formula; space group; case; method; remark; result; measured
InAl₄PSb₄; I-4; -; PBEsol; doubtful; mean electron effective mass 0.32 m_e; -
NbC; P-6m2; -; PBEsol; -; volume 11.3 Å³/atom; NbC (Fm-3m): volume = 11.16 Å³/atom (diffraction)
LaPtIn₄Ga₂; P4/mmm; biaxially strained by +3% in the (001) plane; r2SCAN-L; -; density of states within about 0.2 eV of the Fermi level 0.363 states/eV per atom; -
ScAl₆GaN₈; P3m1; -; HSE06+BSE; -; "binding energy of the lowest direct exciton 0.589 eV; energy of the lowest bright exciton 3.716 eV; reflectance at 589 nm 14.82 %; refractive index at 589 nm 2.252"; -
HgCoC4N4Se4; I-4; +1.6% biaxial strain in the (001) plane, other dimensions held; HISS; -; net magnetic moment 0.21 μB/atom; -
Sc4AsSe3; Cmmm; +3% uniaxial strain along [010]; r2SCAN+rVV10; -; density of states within about 0.2 eV of the Fermi level 0.491 states/eV per atom; -
ferroelectric LiTaO₃; -; +1% [1-100] uniaxial strain; HSE06+BSE; -; "binding energy of the lowest direct exciton 0.530 eV; refractive index at 589 nm with excitons 2.294"; unstrained LiTaO3 (R3c): refractive index = 2.176 (single crystal, n0)
Sr₄Sb₂S; I4/mmm; -; LDA; -; mean electron effective mass 0.27 m_e; -